Simulation summary

Q: What does r2SCAN give for Te4Zr5 (I4/m, tetragonal)?
A: The coefficient of thermal expansion (CTE) in the a direction at 300 K is 9.8 ×10⁻⁶ K⁻¹, the coefficient of linear thermal expansion (CLTE) parallel to b at 300 K is 9.8 ×10⁻⁶ K⁻¹ and the lattice thermal expansion coefficient (1/c)(dc/dT) at 300 K is 13.0 ×10⁻⁶ K⁻¹.

Task: estimate the r2SCAN result for NbIrSn (F-43m) (at 600 K).
Answer: median phonon mean free path for heat conduction 37 nm, median speed of heat-carrying phonons 2.5 km s⁻¹ and κ-weighted median phonon relaxation time 12 ps

Q: What does r2SCAN+rVV10 give for Hf3Te2 (I4/mmm, tetragonal)?
A: The pressure coefficient of the highest-frequency mode is 1.7 cm-1/GPa, the mode Grüneisen parameter γ(ω_max) is 0.42, the minimum mode Grüneisen parameter for frequencies at or above 50 cm-1 is -0.1 and the bulk modulus B is 43 GPa.

Q: What does r2SCAN+U+rVV10 give for Cs2NiO2 (I4/mmm, tetragonal) (remark: without LO-TO splitting)?
A: The top zone-centre optical mode is 837 cm-1.

Task: estimate the r2SCAN result for Mg6O8Ti (Fm-3m, cubic) (at 300 K).
Answer: lattice heat conductivity 13 W/mK, isotopically pure κph 13 W/mK, lattice thermal conductivity at a grain size of 100 nm 8.1 W/mK, phonon thermal diffusivity 4.1 mm²/s, CV 3.06 MJ/(m³ K) and Cv-weighted anharmonic phonon linewidth as % of frequency 1.4

Task: estimate the r2SCAN + spin-orbit coupling result for hole carriers in Ruddlesden-Popper Ba2S4Zr (remark: The undoped crystal's own electrons and holes change the coefficient by 10 μV/K or more up to 10¹⁹ per cm³ at 900 K, and the second set's often at heavier doping and lower temperature too. Those values, of which some even have their sign reversed, hang on the gap, and on giving electrons and holes the same relaxation time. r2SCAN usually makes a gap too narrow. HSE06 gives these bands a gap of 1.35 eV).
Answer: peak τ-scaled power factor σS²/τ at 300 K under the constraint abs(S) ≥ 100 μV K⁻¹ 16 ×10¹⁰ W/(m K² s)

Task: estimate the r2SCAN result for F4SrZn (Cmc21, orthorhombic) (remark: signs depend on the cell's orientation).
Answer: nonlinear optical coefficient d32 -0.10 pm/V, nonlinear optical coefficient d33 0.09 pm/V and nonlinear optical coefficient d31 0.01 pm/V

Task: estimate the r2SCAN+rVV10 result for pentahydrite (MgSO4·5H2O).
Answer: average Mg vibrational frequency ωav 321 cm-1, average H vibrational frequency ωav 1688 cm-1, average S vibrational frequency ωav 686 cm-1 and average O vibrational frequency ωav 448 cm-1

Q: What does r2SCAN give for MgN5O2P3Sr (P21/c, monoclinic) (at 600 K)?
A: The κL along a is 2.5 W/mK, the κ_lat (b axis) is 2.5 W/mK and the lattice part of the thermal conductivity along c is 2.0 W/mK.

Q: What does r2SCAN+rVV10 give for ordered Cd0.5Zn0.5Te (R3m, rhombohedral) (at 300 K)?
A: The κL ∥ a (within one 100 nm grain) is 3.2 W/mK, the intragrain lattice thermal conductivity along b for a grain size of 100 nm is 3.2 W/mK and the single-grain lattice thermal conductivity κl (c axis, 100 nm grain) is 2.5 W/mK.

In the lab, Mo3Sb7 (Im-3m) shows an electron–phonon coupling constant of 0.57 (polycrystal, by McMillan's formula, McMillan equation) and a superconducting temperature of 2.3 K.
Task: estimate the r2SCAN result for Ir3Ge7-type Mo3Sb7.
Answer: electron-phonon coupling strength 1.24, relative contribution of the three lowest phonon branches to λ 28 %, critical temperature for superconductivity 10 K, Tc^aniso 11 K, Tc (McMillan) 10 K and Tc^AD 11 K

Task: estimate the r2SCAN+rVV10 result for KLiTe (P4/nmm, tetragonal) (at 300 K).
Answer: κL ∥ a (within one 100 nm grain) 2.6 W/mK, intragrain lattice thermal conductivity along b for a grain size of 100 nm 2.6 W/mK and single-grain lattice thermal conductivity κl (c axis, 100 nm grain) 1.3 W/mK

Task: estimate the r2SCAN result for Al4C5Zr2 (R-3m, rhombohedral) (at 600 K).
Answer: median phonon mean free path for heat conduction 12 nm, median speed of heat-carrying phonons 3.9 km s⁻¹ and κ-weighted median phonon relaxation time 3.8 ps

Q: What does r2SCAN give for α-Cu3O8V2 (P-1, triclinic)?
A: The u_rms(Cu) along a at 298 K is 0.104 angstrom, the rms displacement of Cu along the b axis at 298 K is 0.136 angstrom, the square root of the c-axis mean-square displacement (MSD) of Cu at 298 K is 0.086 angstrom, the u_rms(V) along a at 298 K is 0.079 angstrom, the rms displacement of V along the b axis at 298 K is 0.104 angstrom and the square root of the c-axis mean-square displacement (MSD) of V at 298 K is 0.078 angstrom.

Task: estimate the r2SCAN result for Zr6Co7Al16 (Fm-3m).
Answer: vibrational Helmholtz free energy at 50 K 46 meV per atom, vibrational Helmholtz free energy at 100 K 44 meV per atom, vibrational Helmholtz free energy at 200 K 33 meV per atom, vibrational Helmholtz free energy at 298 K 12 meV per atom, vibrational Helmholtz free energy at 600 K -92 meV per atom and vibrational Helmholtz free energy at 1000 K -288 meV per atom

Q: What does r2SCAN+rVV10 give for F3NbO (Aem2, orthorhombic)?
A: The phonon cutoff frequency is 1037 cm-1, the highest zone-center longitudinal optical phonon frequency is 1036 cm-1, the mean vibrational frequency is 325 cm-1, the Debye temperature from the mean phonon frequency is 624 K, the maximum phonon gap width Δω_max is 59 cm-1 and the vibrational energy at 0 K is 60.5 meV per atom.

Task: estimate the HSE06 + spin-orbit coupling result for electrons in Na5P3O10 (C2/c).
Answer: maximum PF/τ at 300 K 3.0 ×10¹⁰ W/(m K² s), maximum PF/τ at 600 K 8.3 ×10¹⁰ W/(m K² s) and maximum PF/τ at 900 K 14 ×10¹⁰ W/(m K² s)

Q: What does HSE06 + spin-orbit coupling give for electrons in rhombohedral Al4C3 (R-3m)?
A: The maximum PF/τ at 300 K is 18 ×10¹⁰ W/(m K² s), the maximum PF/τ at 600 K is 44 ×10¹⁰ W/(m K² s) and the maximum PF/τ at 900 K is 67 ×10¹⁰ W/(m K² s).

Task: estimate the r2SCAN result for LaO6PtSb (P312, trigonal).
Answer: pressure coefficient of the highest-frequency mode 5.2 cm-1/GPa, mode Grüneisen parameter γ(ω_max) 1.11, minimum mode Grüneisen parameter for frequencies at or above 50 cm-1 -0.5 and bulk modulus B 145 GPa

Q: What does r2SCAN and PBEsol+U give for MnS2Sc2Se2 (Cm, monoclinic)?
A: The frequency of the strongest IR mode is 211 cm-1, the highest infrared intensity among the vibrational modes is 892 km/mol, the total intensity of the IR-active modes is 4050 km/mol and the largest ωLO among the polar modes is 360 cm-1.

Task: estimate the r2SCAN+U result for CeLiO2 (P21/c, monoclinic).
Answer: distance between the nearest lithium and oxygen atoms 1.91 angstrom and distance between the nearest cerium and oxygen atoms 2.39 angstrom

Task: estimate the r2SCAN result for LaNbO4 (P2/c, monoclinic).
Answer: root-mean-square displacement of La along one axis at 0 K 0.032 angstrom, root-mean-square displacement of Nb along one axis at 0 K 0.033 angstrom and root-mean-square displacement of O along one axis at 0 K 0.058 angstrom

Q: What does HSE06 give for Cs2Cu3F12Zr (R-3m, rhombohedral)?
A: The ε∞ is 2.20, the refractive index n is 1.48, the n_max − n_min is 0.046, the normal-incidence reflectance below the band gap is 0.038 and the clamped-ion polarisability is 20.6 Å³ per formula unit.

Task: estimate the r2SCAN result for Li8N2Se (I41md).
Answer: root-mean-square displacement of Li along one axis at 298 K 0.131 angstrom, root-mean-square displacement of N along one axis at 298 K 0.086 angstrom and root-mean-square displacement of Se along one axis at 298 K 0.111 angstrom